DFT results

AlCa3O (space group Pm-3m), [110] axis strained uniaxially by -0.5% by MACE-MPA-0 (machine-learned potential) -> average volume per atom 22.9 Å³ per atom
WNi4 (space group I4/m) by HSE06 -> average volume per atom 11.3 Å³ per atom; vs lab value: volume 11.67 Å³/atom (diffraction)
Ga2Ru3W (space group P4/mmm) by r2SCAN -> average volume per atom 13.9 Å³ per atom
VTa5 (space group P4/mmm) by MACE-MPA-0 (machine-learned potential) -> average volume per atom 17.5 Å³ per atom